DFT results

formula & space group & case & functional & remark & result & measured \\
\hline
ordered HfCoSi0.5Ge1.5 & Amm2 & - & PET-OMat-S (machine-learned potential) & without LO-TO splitting & highest optical phonon frequency at Γ 469 cm⁻¹ & - \\
Cr2VTa5 & I4/mmm & (110) in-plane biaxial strain of +4.5% & MACE-MPA-0 (machine-learned potential) & - & energy relative to the unstrained structure 60.09 meV atom⁻¹; average in-plane stress (tensile positive) 12.13 GPa & - \\
Au5Cd & P-62m & - & HSE06 & doubtful: it includes the strain energy of another functional's geometry & formation energy from the elements -0.1 eV atom⁻¹ & - \\
Sn2Cu4Eu & I4/mcm & - & PBEsol+SOC & - & net spin moment 1.0 Bohr magnetons per atom & - \\
ordered Ti0.8Zr0.2Fe & P4/mmm & - & MS-PBEl & - & DOS within ~0.2 eV of EF 0.218 states/eV per atom & - \\
Cu2MgBaP2 & P-3m1 & (10-10) in-plane biaxial strain of -3% & v2-sregTM & - & DOS within ~0.2 eV of EF 0.098 states/eV per atom & - \\
enargite-type copper selenophosphate & - & - & HSE06 & - & theoretical bandgap energy 1.1 eV & band gap = 1.35 eV (optical band gap) \\
Cu2Ag2Al3 & I4mm & - & PBEsol & - & DOS within ~0.2 eV of EF 0.312 states/eV per atom & - \\